Calculated properties

[HSEsol] SrCu₂As₂ [I4/mmm]: mean atomic volume = 18 Å^3/atom
[r²SCAN] LiBO₂ [R-3m]: mean atomic volume = 6 Å^3/atom; vs measured: LiBO2 (P21/c): volume 9.26 Å³/atom (diffraction)
[r²SCAN] Ni₂Fe(CN)₆ [P-31m]: net magnetic moment μ = 0.3 μB per atom
[r²SCAN] BaAlGe [P6₃/mmc]: mean atomic volume = 28 Å^3/atom
[r²SCAN] MnSn₂O₆ [P4₂/mnm]: formation energy from the elements = -1.9 eV atom⁻¹
[GGA-PBE] Y₃CrAl₃Ge₂ [P-62m]: largest atomic magnetic moment = 2.45 μB, magnetization = 0.00 T, absolute value of the spin polarization at EF = 0.0 %, energy by which FM order is favored over the best competing order = -2 meV per magnetic atom
[r2SCAN+rVV10] NiRuTaTe₂ [P-1]: volumetric mass density = 9.74 g/cm3, formation energy with respect to competing phases = 81 meV/atom, cohesive energy per atom = 5.32 eV atom⁻¹, density of states at the Fermi level = 0.29 per eV per atom
[HSE06] Li2BeF4 [Cmcm]: calculated VBM–CBM gap = 10.3 eV
[GGA-PBE] NaB₂F₇ [Pnn2]: mean atomic volume = 18 Å^3/atom
[HSE06] SrCu₂ZnO₄ [P4/mmm]: net magnetic moment μ = 0.0 μB per atom
[r²SCAN] Tl₂TiF₆ [P-3m1]: mean atomic volume = 16 Å^3/atom
[r2SCAN+rVV10] Rb₂SrV₄O₁₂ [P4/mmm]: net magnetic moment μ = 0.0 μB per atom
[r2SCAN+rVV10, from the elastic constants] RbTlNi3S4 [Fmm2]: longitudinal sound velocity vl (polycrystalline average) = 2.98 km s⁻¹, polycrystalline transverse sound velocity = 1.55 km s⁻¹, ΘD (elastic) = 176 K
[GGA-PBE] Pt₃Al₂ [Pnma]: formation energy from the elements = -0.9 eV atom⁻¹
[r²SCAN] ScBeSi [P-62m]: modulus of rigidity (G) = 48 GPa, modulus of elasticity in tension = 124 GPa
[r²SCAN] Fe₃NiSi₄ [R3]: largest atomic magnetic moment = 0.76 μB, magnetization = 0.29 T, absolute value of the spin polarization at EF = 51 %, energy by which FM order is favored over the best competing order = 20 meV per magnetic atom
[GGA-PBE] TiMoN₂ [R-3m]: formation energy from the elements = -0.9 eV atom⁻¹
[r²SCAN] ZrCoZnAl₄ [P4/mmm]: net magnetic moment μ = 0.0 μB per atom
[GGA-PBE] FeCN₂ [R-3m]: volumetric mass density = 3.88 g/cm3, formation energy with respect to competing phases = 297 meV/atom, cohesive energy per atom = 5.60 eV atom⁻¹, density of states at the Fermi level = 0.44 per eV per atom
[r2SCAN+rVV10] KFeF₄ [Cmc2₁]: volumetric mass density = 3.29 g/cm3, formation energy with respect to competing phases = 12 meV/atom, cohesive energy per atom = 4.41 eV atom⁻¹
[GGA-PBEsol] Sc6NpO12 [R-3]: calculated direct band gap = 0.89 eV
[GGA-PBE] cubic Ag₂O: K0 = 70 GPa
[r2SCAN+U] Li2CrCl2F2 [Fdd2]: volumetric mass density = 2.59 g/cm3, formation energy with respect to competing phases = 57 meV/atom
[r2SCAN+U+rVV10] Cs2MnCrCl6 [I4/mmm]: net magnetic moment μ = 0.0 μB per atom
[r²SCAN] B₂TeO₅ [C2]: net magnetic moment μ = 0.0 μB per atom
[GGA-PBE] Sr₂MnO₃Cl [P4/nmm]: volumetric mass density = 4.57 g/cm3, formation energy with respect to competing phases = 8 meV/atom, cohesive energy per atom = 4.96 eV atom⁻¹, density of states at the Fermi level = 0.16 per eV per atom
[r2SCAN+rVV10] CdI2-type CoBr₂: formation energy from the elements = -0.6 eV atom⁻¹; vs measured: formation enthalpy -220.9 kJ/mol (C6, 298 K)
[r2SCAN+rVV10] AcBiO₃ [P4/nmm]: formation energy from the elements = -2.5 eV atom⁻¹
[HSE06+D3] SbSI [Pnma]: calculated direct band gap = 2.32 eV, volumetric mass density = 5.59 g/cm3, formation energy with respect to competing phases = -47 meV/atom; vs measured: smallest direct gap 1.88 eV (paraelectric, along c, 298 K, E parallel to c, absorption edge), density 5.33 g/cm³ (308 K, X-ray)
[r2SCAN+U+rVV10] CrTi2O6 [C2/m]: volumetric mass density = 4.28 g/cm3, formation energy with respect to competing phases = 85 meV/atom
[r2SCAN+U] YbCrTeO6 [P-421m]: volumetric mass density = 7.04 g/cm3
[r2SCAN+rVV10] LiCrO₃F [P6₃mc]: calculated VBM–CBM gap = 2.6 eV